Computed values

Q: What does PBEsol give for CuPt-ordered Al0.5Ga0.5As?
A: The calculated smallest valence-to-conduction band gap at the same k-point is 0.811 eV.

Q: What does r2SCAN give for I2KTl [P-3m1, trigonal] (remark: without LO-TO splitting)?
A: The highest optical phonon frequency at Γ is 115 cm-1.

Task: estimate the LDA result for Fe3NRh [Pm-3m, cubic] (+0.8% equibiaxial strain in (111)).
Answer: volume 10.3 Å3/atom

Task: estimate the EAM (force field) result for Co7Fe [Cmm2, orthorhombic].
Answer: volume 11.2 Å3/atom

Q: What does SevenNet-0 (machine-learned potential) give for Pt8GeSi7 [Pm] (+3% biaxial strain in the (100) plane, other dimensions held)?
A: The ΔE vs. the undeformed cell is 26.29 meV/atom and the ⟨σ∥⟩ (tension positive) is 8.385 GPa.

Task: estimate the r2SCAN+rVV10 result for thallium(I) iodide (TlI) [Fm-3m, cubic].
Answer: volume 42.3 Å3/atom
In the lab, TlI (Pm-3m) shows a volume of 36.99 Å³/atom (diffraction).

Q: What does PBE give for Ge2Ni3PtSi2 [Pm, monoclinic] (+1.5% (100) biaxial strain, out-of-plane dimension fixed)?
A: The density of states N(E) averaged over approximately EF ± 0.2 eV is 0.353 states/eV per atom, the ΔE vs. the undeformed cell is 5.852 meV/atom and the ⟨σ∥⟩ (tension positive) is 4.466 GPa.

Q: What does MACE-MPA-0 (machine-learned potential) give for Pb2Zn2SeTe3 [Pmmm] (remark: without LO-TO splitting)?
A: The highest optical phonon frequency at Γ is 145 cm-1.

Q: What does PET-OMat-S (machine-learned potential) give for Ca2FeO6Ti [P4/mmm, tetragonal]?
A: The volume is 11.5 Å3/atom.

Q: What does PBEsol give for InOP2Ta [C2/m, monoclinic] (at p = 12 GPa)?
A: The lattice constant a is 7.580 angstrom, the lattice parameter b is 9.474 angstrom, the unit-cell parameter c is 6.067 angstrom, the ρ_calc is 7.298 g/cm³, the average nearest-neighbor distance is 2.251 angstrom and the mean first-shell distance at the P site is 2.496 angstrom.

Task: estimate the PBE result for Al11NiTi4 [P4mm, tetragonal].
Answer: volume 15.5 Å3/atom

Q: What does PBE+D3(BJ) give for Al6N5P [P-6m2]?
A: The ρ_calc is 2.210 g/cm³, the average nearest-neighbor distance is 1.904 angstrom, the lattice constant a is 3.298 angstrom, the unit-cell parameter c is 20.97 angstrom and the average Al-site bond length (3 nearest neighbors) is 1.904 angstrom.

Q: What does PET-MAD-S 1.6 (machine-learned potential) give for a sheet of Mo4SSeTe6 (biaxial in-plane strain ε = +1.5%)?
A: The ΔE vs. the undeformed cell is 4.526 meV/atom and the average in-plane stress σ2D (+ tensile, − compressive) is 2.652 N/m.

Q: What does LDA give for δ-WN [P-6m2]?
A: The lattice constant a is 2.827 angstrom, the unit-cell parameter c is 2.858 angstrom, the ρ_calc is 16.61 g/cm³, the average nearest-neighbor distance is 2.169 angstrom and the minimum distance from W to any other atom is 2.169 angstrom.
In experiments on it, a = 2.893, c = 2.826 Å (delta, hexagonal) and the density is 15940 kg/m³ (hexagonal).

Task: estimate the PET-MAD-S 1.6+D3(BJ) (machine-learned potential) result for BiSbSeTe2 [R3m, rhombohedral].
Answer: C44 20.74 GPa

Q: What does PBE give for AlGa3P2Sb2 [Amm2, orthorhombic] (remark: doubtful: the gap is so narrow that the bands may be crossed or inverted)?
A: The calculated smallest valence-to-conduction band gap at the same k-point is 0.143 eV.